compound, symmetry, system, method, remark, result, measured
Bi3As5O12, P1, -, DFT (LDA), -, formation energy -1.22 eV/atom, -
BaF2, Fm-3m, same cell size and shape as SrF2, DFT-PBE, doubtful; without LO-TO splitting, maximum zone-center phonon frequency (no LO-TO splitting) 323 cm^-1, "unstrained BaF2 (fluorite, Fm-3m): highest zone-centre phonon 240.9 cm⁻¹ (single crystal, 300 K, Raman spectroscopy)"
KCo2Se2, I4/mmm, -, DFT-PBEsol, -, N(E) within ~0.2 eV of E_F 0.791 states/eV per atom; spin polarization near E_F 31.84 %; largest on-site spin moment 0.791 Bohr magnetons; isotropically averaged Drude plasma energy 3.108 eV; basal-plane Drude plasma energy ħω_p 3.508 eV; intraband plasma energy for polarisation parallel to the c axis 2.090 eV, "ordered moment 0.6 μB (for Co, powder neutron diffraction)"
GaB5N3P3, P-6m2, -, rev-vdW-DF2, -, formation energy 0.14 eV/atom, -